DFT results

Bi1 Cs2 I6 In1 [Fm-3m, #225], under biaxial strain of -1.5% in the (111) plane by r2SCAN meta-GGA => volume 49.1 Å³/atom
ordered CoGa0.75Al0.25 [R-3m, #166], under 1.5 GPa pressure by GGA-PBEsol => volume 11.3 Å³/atom
Re1 W8 [I4/mmm, #139] by DFT-LDA => volume 15.3 Å³/atom
NaLiCuF6 [P-31c] by SevenNet-0 (machine-learned potential) => volume 12.3 Å³/atom
elpasolite Cs2KInF6 [Fm-3m] by GGA-PBEsol => volume 19.6 Å³/atom
Ag1 Cu1 Ni1 Pt1 Ru4 [Pmm2, #25] by SOGGA => volume 13.2 Å³/atom
Ag1 Co1 Ta1 [Cmcm, #63], -0.8% uniaxial deformation along [010] by PET-MAD-S 1.6 (machine-learned potential) => volume 14.9 Å³/atom
C2 N3 Ti8 [C2/m, #12], under biaxial strain of +1.5% in the (001) plane by GGA-PBEsol => volume 11.8 Å³/atom
N6 Ta1 Ti1 W4 [P-6m2, #187] by r2SCAN meta-GGA => volume 10.3 Å³/atom
MgZnSSe [P2/m], at 9 GPa by GGA-PBEsol => volume 16.3 Å³/atom
Ag1 Ba1 Bi1 [P63/mmc, #194], under biaxial strain of -1.5% in the (11-20) plane by GGA-PBEsol => volume 31.2 Å³/atom [measured: unstrained Ag1 Ba1 Bi1 (P63/mmc): volume = 32.17 Å³/atom (293 K, diffraction)]
Y5CoHg4 [P4/mmm], at 1 GPa by HSE06 hybrid DFT => volume 24.3 Å³/atom